First-principles data

tetragonal NbGeAs (space group P4/nmm)
functional: r²SCAN+D3(BJ)
cell volume per atom: 16.7 Å³ per atom

LaIrIn4 (space group Pmma), (001) surface, 22.3 Å film
functional: r²SCAN+SOC
remark: doubtful: it includes the strain energy of another functional's geometry
surface energy per unit area: 0.88 J/m²

Te2SeSO8 (space group Cm)
functional: HSE06
ΔHf: -0.96 eV/atom

Ta4Cr, (100) film, about 7 Å thick ({210} on the underlying cubic axes), with Nb for the outermost Ta
functional: r2SCAN
vacuum work function: 3.89 eV

cubic NaAg3HfS4 (space group P-43m), neutral Ag on the S site, 36-atom simulation cell
functional: AM05
cell spin magnetic moment: 1 Bohr magnetons
largest on-site spin moment: 0.242 Bohr magnetons

orthorhombic HfNb2TiO8(100) surface (space group Cmm2), film thickness 10.1 Å
functional: r²SCAN+D3(BJ)
remark: doubtful: the cells may differ in a second way, such as a distortion that only some of them made, so their differences needn't come from the stated change
net spin moment: 0.09 μ_B/atom

tetragonal lithium gallate (LiGaO2) (space group I-42d)
functional: HSE06
cell volume per atom: 10.8 Å³ per atom
experiment: LiGaO2 (Pna21): volume 10.75 Å³/atom (diffraction)

Ta2Al, thin (101)-oriented layer, ~10 Å thick, outermost Al replaced by Co
functional: HSE06
vacuum work function: 4.30 eV

orthorhombic CsCuBi2S4 (space group Cmcm)
functional: r2SCAN
ΔHf: -0.67 eV/atom

Pt2BiTe3 (space group P-3m1)
functional: PBEsol
mean density of states in a window of roughly ±0.4 eV centred on EF: 0.418 states/eV per atom

Ti2SiAsTe2, freestanding sheet
functional: r²SCAN+rVV10
mean density of states in a window of roughly ±0.4 eV centred on EF: 0.328 states/eV per atom

Pt2Cu2Al (space group R-3m), neutral Cu-on-Al antisite, 35-atom cell
functional: HSE06
mean density of states in a window of roughly ±0.4 eV centred on EF: 0.396 states/eV per atom

Cs2NaTlF6 (space group Fm-3m), Au substituting for Tl, 1 in 4
functional: HSE06
remark: doubtful
theoretical width of the largest electronic gap close to EF: 3.079 eV

Pt5NiGe3 (space group Amm2), (010) surface, 11.5 Å film
functional: HSE06
mean density of states in a window of roughly ±0.2 eV centred on EF: 0.220 states/eV per atom

tetragonal PdZnIn4 (space group P4/mmm)
functional: SCAN+rVV10
mean density of states in a window of roughly ±0.4 eV centred on EF: 0.312 states/eV per atom

In2TeS4 (space group I4/m), neutral S vacancy, 28-atom cell, from the pure elements
functional: vdW-DF2
remark: doubtful: it includes the strain energy of another functional's geometry
E_form: 1.53 eV

orthorhombic RhPtPdSn (space group Pmmm)
functional: HSE06
mean density of states in a window of roughly ±0.4 eV centred on EF: 0.610 states/eV per atom

Sr6MgAg, thin (100)-oriented layer, film thickness ca. 9 Å, Miller indices {110} referred to the underlying tetragonal lattice
functional: r2SCAN
vacuum work function: 2.66 eV

orthorhombic Zr3NbN3(001) surface (space group Cmcm), film thickness 11.5 Å
functional: HSE06
remark: doubtful: it includes the strain energy of another functional's geometry
surface energy per unit area: 1.68 J/m²

cubic WCr2 (space group Fd-3m), neutral W vacancy defect, 24-atom simulation cell
functional: PBEsol
mean density of states in a window of roughly ±0.4 eV centred on EF: 1.069 states/eV per atom

tetragonal Hg2SSe(110) surface (space group I-42d), film thickness 12.7 Å
functional: r2SCAN
E_vac − E_VBM: 5.61 eV

tetragonal CuCdHgAlS4 (space group I-4)
functional: r2SCAN
cell volume per atom: 21.7 Å³ per atom

monoclinic MgZn3S4(010) surface (space group Cm), film thickness 7.7 Å
functional: HISS
theoretical VBM–CBM gap: 4.44 eV
experiment: Zn0.75Mg0.25S (alloy, P63mc): band gap 3.95 eV (film, 300 K, optical transmission)

rhombohedral Zr5S8 (space group R-3m), neutral S vacancy defect (4-fold site), 26-atom simulation cell
functional: GFN1-xTB (tight binding)
mean density of states in a window of roughly ±0.4 eV centred on EF: 2.082 states/eV per atom

Ge3SiC4 (space group Cm), Sn substituting for C (site 3 of 3), 1 in 16
functional: HSE06
remark: doubtful: the k-mesh, or the interpolation on it, may be too coarse
theoretical ε(lowest unoccupied) − ε(highest occupied): 0.068 eV

orthorhombic Rb2RhCo2S4(110) surface (space group Fmmm), film thickness 9.8 Å
functional: HSE06
theoretical VBM–CBM gap: 1.21 eV

orthorhombic Rb2AuBi (space group Cmcm), Mg incorporated on the Au sublattice, 25% Mg doping
functional: MVS
theoretical width of the largest electronic gap close to EF: 1.361 eV
theoretical ε(lowest unoccupied) − ε(highest occupied): 0.000 eV

L12-ordered Fe3Pt, Co incorporated on the Pt sublattice, 1 out of 8
functional: r²SCAN+rVV10
mean density of states in a window of roughly ±0.4 eV centred on EF: 0.856 states/eV per atom
spin polarisation in the vicinity of the Fermi level: -74.27 %
cell spin magnetic moment: 75.34 Bohr magnetons
largest on-site spin moment: 3.076 Bohr magnetons

Al2S2Se (space group I41md), neutral Se-on-S antisite, 40-atom cell, from the pure elements
functional: PET-MAD-S 1.6 (machine-learned potential)
E_form: 0.51 eV

orthorhombic Hf2GeSiO8 (space group Cmm2)
functional: r2SCAN
unit-cell parameter a: 6.423 Å
b lattice parameter: 6.467 Å
unit-cell edge length c: 6.049 Å

tetragonal Sc2ZrIr9 (space group P4/mmm), neutral Ir vacancy defect (site 1 of 4), 24-atom simulation cell
functional: r²SCAN+SOC
mean density of states in a window of roughly ±0.4 eV centred on EF: 0.873 states/eV per atom

Rh4CoGa5 (space group P4/mmm), (110) surface, 6.3 Å film
functional: r2SCAN
mean density of states in a window of roughly ±0.2 eV centred on EF: 0.450 states/eV per atom
spin polarisation in the vicinity of the Fermi level: -3.84 %